Simulation summary

| crystal | symmetry | measured | functional | calculated electronic band gap [eV] |
|---|---|---|---|---|
| cubic Au3La3Sb4 | I-43d, no. 220 | band gap = 0.15 eV (polycrystal, optical reflectivity) | evGW@r2SCAN | 1.07 |